Formula, Space group, experiment, Theory, Mean atomic volume [Å³/atom]
chromium disilicide (CrSi2), #70, CrSi2 (P6422): volume 12.02 Å³/atom (diffraction), SevenNet-l3i5 (machine-learned potential), 11.8